First-principles data

Task: estimate the PET-MAD-S 1.6 (machine-learned potential) result for CsSnI2Br perovskite (space group P4/mmm) (+0.75% uniaxial strain along [100]).
Answer: volume 45.3 Å³/atom

Task: estimate the rigid-ion Morse (force field) result for SnSiO4 (space group Cmmm).
Answer: volume 10.1 Å³/atom

In the lab, unstrained TiN (Fm-3m) shows a volume of 9.49 Å³/atom (diffraction).
Q: What does MEAM (force field) give for rock-salt TiN (space group Fm-3m) ((110) in-plane biaxial strain of +1.5%)?
A: The volume is 9.8 Å³/atom.

Measurements on InN (P63mc) find a volume of 15.39 Å³/atom (diffraction).
Q: What does PBEsol+D3(BJ) give for wurtzite InN (space group P63mc)?
A: The volume is 15.1 Å³/atom.

Task: estimate the vdW-DF-C09 result for CdSn3O4 (space group C2/m).
Answer: volume 16.1 Å³/atom

Task: estimate the DFT-PBE result for Zn2Mg3S5 (space group Immm).
Answer: volume 17.6 Å³/atom

Q: What does MS2 give for AlGa5N4P2 (space group Cm) ((001) in-plane biaxial strain of +2%)?
A: The volume is 14.0 Å³/atom.

In the lab, Mg2Si (Fm-3m) shows a volume of 21.34 Å³/atom (diffraction).
Q: What does DFT-PBEsol give for beta-Mg2Si?
A: The volume is 21.0 Å³/atom.